First-principles data

hybrid DFT (HSE06) run on Sr2ZnMoO6 (space group P21/c) finished: computed electronic band gap = 3.63 eV [experiment: Sr2ZnMoO6 (I4/m): band gap = 2.7 eV (powder, diffuse reflectance)]
DFT (r2SCAN) run on Al₂InP₃ (space group Cc) finished: electronic part of the relative permittivity at the r²SCAN level = 8.01
G0W0 with the Bethe-Salpeter equation (from r2SCAN) run on MoBi₆O₁₂ (space group R3̄) (remark: estimated for the indirect exciton, with the direct one at 2.76 eV) finished: computed optical energy gap from BSE on top of G0W0 = 2.45 eV
r2SCAN+U run on beta-BiFeO3 (space group Pnma) finished: compression modulus = 181 GPa [experiment: BiFeO3 (R3c): bulk modulus = 100 GPa (powder, synchrotron XRD in a diamond anvil cell at room temperature)]
hybrid DFT (HSE06) run on Bi₃SbSe₆ (space group R3̄m) finished: computed minimum direct band gap = 0.61 eV
DFT (r2SCAN) run on SnIn₂ZnO₆ (space group R3), (101̄4) slab finished: surface formation energy = 1.27 J/m²
r2SCAN+U, at the ground state's structure run on LuAM (LuAM) finished: Ce(III) 5d level depth below E_C (est.) = 0.15 eV
DFT (r2SCAN) run on CuEr₄S₃ (space group Cmmm), neutral Cu vacancy (remark: 4f moments left out) finished: total magnetic moment difference (cell with one vacancy minus perfect cell) = 0.00 μ_B
DD-r2SCANH with spin-orbit coupling run on Sr3WO6 (space group Cc) finished: E_g^dir − E_g (DD-r2SCANH) = 0.03 eV
DFT (r2SCAN) run on Zr₂NiS₄ (space group C2/m), (111) slab finished: surface formation energy = 0.38 J/m²
r2SCAN+rVV10 run on GaSbTe2 (space group R-3m) (remark: 29% if the elements aren't told apart) finished: fraction of the Wulff shape covered by the predominant {hkl} family = 23 %
DFT (r2SCAN) run on AuBaO₂ (space group C2/m) finished: E_form = -1.63 eV atom⁻¹
DFT (r2SCAN) run on tetragonal Fe₈Sr₈O₂₃ (remark: the magnetic order is undecided) finished: net magnetic moment μ = 0.41 μB/atom
r2SCAN+U run on Ta₂Mn₄O₉ (space group P3̄c1) finished: hole effective mass in the heaviest direction = 34.04 m0, energy separation between the highest and second-highest valence bands at the VBM k-point = 0.00 eV, minimum VB1–VB2 splitting over states near the VBM = 0.00 eV, energy separation between the VBM and the opposite-spin valence band edge = 0.00 eV
DFT (r2SCAN) run on MgZn7O8 (space group P3m1), (21-30) surface finished: surface formation energy = 1.22 J/m²
DFT (r2SCAN) run on Al₅Ca (space group P6/mmm) finished: V/N = 19.7 Å3/atom